{"formula": "GaAl7As4Sb4", "sg": "Cm, monoclinic", "case": "+1.5% (100) biaxial strain", "xc": "PET-MAD-S 1.6 (machine-learned potential)", "atomic volume [Å3/atom]": 27}
{"formula": "TiMoN2", "sg": "P-6, hexagonal", "case": "-1.5% uniaxial deformation along [1-100], cell otherwise fixed", "xc": "PET-OMat-S (machine-learned potential)", "E_strained − E_unstrained [meV per atom]": 3.203, "tension-positive uniaxial stress [GPa]": -6.692}
{"formula": "CuAu-I GaAlAs2", "case": "+1.5% [100] uniaxial strain", "xc": "LDA", "orientationally averaged effective hole mass (harmonic average) [m₀]": 0.153, "E_strained − E_unstrained [meV per atom]": 1.744, "tension-positive uniaxial stress [GPa]": 1.665}
{"formula": "Cr3S4", "case": "atomically thin sheet, keeping the Cr3Se4 lattice", "xc": "LDA", "work function [eV]": 5.5}
{"formula": "L12 YAl3", "sg": "Pm-3m", "xc": "AM05", "formation energy [eV/atom]": -0.4, "measured": "YAl3 (P63/mmc): formation enthalpy -186 kJ/mol (give or take 0.019, at 298 K, by high-temperature Calvet calorimetry)"}
{"formula": "SiIn", "sg": "F-43m, cubic", "xc": "LDA", "remark": "doubtful", "formation energy [eV/atom]": 0.5}
{"formula": "fluorite HfH2", "sg": "Fm-3m, cubic", "xc": "WC", "near-Fermi-level density of states (DOS, window half-width ≈ 0.2 eV) [states/eV per atom]": 0.416, "mean Fermi velocity ⟨vF⟩ [10⁵ m/s]": 2.804}
{"formula": "Cs2FBr", "sg": "Fm-3m, cubic", "xc": "SevenNet-l3i5 (machine-learned potential)", "atomic volume [Å3/atom]": 35}
{"formula": "tetragonal PbTiO3", "sg": "P4mm, tetragonal", "case": "at 10 GPa", "xc": "GGA-PBEsol", "lowest zone-center optical phonon frequency (negative if imaginary) [cm⁻¹]": 41.54, "mean clamped-ion dielectric constant": 8.103, "static refractive index n(0) averaged over directions": 2.847, "measured": "PbTiO3 (P4mm) at ambient pressure: electronic permittivity 6.25; PbTiO3 (tetragonal, P4mm) at ambient pressure: refractive index 2.75 (at 589 nm)"}
{"formula": "NbMo2", "sg": "P-3m1", "case": "+1.2% biaxial strain in the (0001) plane", "xc": "PET-OMAD-S (machine-learned potential)", "atomic volume [Å3/atom]": 16}
{"formula": "Ni4VGeO8", "sg": "Imm2, orthorhombic", "xc": "PBE+U", "formation energy [eV/atom]": -1.7}
{"formula": "EuY2Ni9Ga6", "sg": "P6/mmm, hexagonal", "xc": "PBE+U", "net spin moment [μ_B/atom]": 0.4}
{"formula": "InGaAs2", "sg": "Pmm2, orthorhombic", "xc": "HSE06", "calculated VBM–CBM gap [eV]": 0.7, "measured": "Ga0.5In0.5As (alloy, F-43m): band gap 0.81 eV"}
{"formula": "Al4P3Sb", "sg": "Amm2, orthorhombic", "case": "keeping the Al4P3As lattice", "xc": "GGA-PBE", "mean NN distance [Å]": 2.373, "average distance from the Sb site to its 4 nearest neighbors [Å]": 2.541}
{"formula": "Ge2As2Te5", "sg": "P-3m1, trigonal", "case": "+1.2% (0001) biaxial strain", "xc": "rVV10", "lattice parameter along the a axis [Å]": 4.275, "unit-cell parameter c [Å]": 16.71, "density [g/cm³]": 5.859, "mean NN distance [Å]": 2.975, "smallest first-neighbour distance of tellurium [Å]": 2.906, "maximum first-shell Te–neighbour separation r_max [Å]": 3.104, "measured": "unstrained Ge2As2Te5 (trigonal, P-3m1): a = 4.084, c = 17.01 Å, density 6.3 g/cm³ (X-ray density)"}
{"formula": "SrSnHf2O6", "sg": "P4/mmm, tetragonal", "xc": "MACE-MPA-0 (machine-learned potential)", "formation energy [eV/atom]": -3.1}
{"formula": "ReMoSTe3", "sg": "P3m1", "xc": "rVV10", "near-Fermi-level density of states (DOS, window half-width ≈ 0.2 eV) [states/eV per atom]": 0.680}
{"formula": "SrPbPBr", "case": "atomically thin sheet, keeping the SrPbPI lattice", "xc": "PW91", "calculated VBM–CBM gap [eV]": 1.3}
{"formula": "Fe4Co3Pd", "sg": "P4/mmm", "case": "P4/mmm order with 50% unlike pairs", "xc": "GGA-PBEsol", "calculated VBM–CBM gap [eV]": 0.0}
{"formula": "Hf2VTiO8", "sg": "P-4m2", "xc": "GGA-PBEsol", "density [g/cm³]": 8.003, "mean NN distance [Å]": 1.976, "lattice parameter along the a axis [Å]": 3.454, "unit-cell parameter c [Å]": 10.15, "average distance from the V site to its 4 nearest neighbors [Å]": 1.946}
{"formula": "Al2Cu", "sg": "P4/mmm, tetragonal", "xc": "GGA-PBE", "density [g/cm³]": 3.996, "mean NN distance [Å]": 2.512, "lattice parameter along the a axis [Å]": 4.115, "unit-cell parameter c [Å]": 2.883, "shortest Cu nearest-neighbor distance [Å]": 2.512, "measured": "Al2Cu (khatyrkite, I4/mcm): density 4.42 g/cm³ (calculated from X-ray cell, natural crystal with minor Zn)"}
{"formula": "Mo3Fe3Ge2", "sg": "Pmmm, orthorhombic", "case": "-1.5% [100] uniaxial strain", "xc": "GGA-PBE", "lattice parameter along the a axis [Å]": 3.289, "b-axis lattice constant [Å]": 4.096, "unit-cell parameter c [Å]": 8.211, "density [g/cm³]": 9.014, "mean NN distance [Å]": 2.608, "smallest first-neighbour distance of molybdenum [Å]": 2.588}
{"formula": "CsLaNF", "sg": "R3m", "xc": "PBE+D3(BJ)", "calculated VBM–CBM gap [eV]": 1.7}
{"formula": "PtZn", "sg": "P63/mmc, hexagonal", "xc": "GGA-PBEsol", "density [g/cm³]": 13.09, "mean NN distance [Å]": 2.554, "lattice parameter along the a axis [Å]": 3.740, "unit-cell parameter c [Å]": 5.454, "average distance from the Zn site to its 6 nearest neighbors [Å]": 2.554}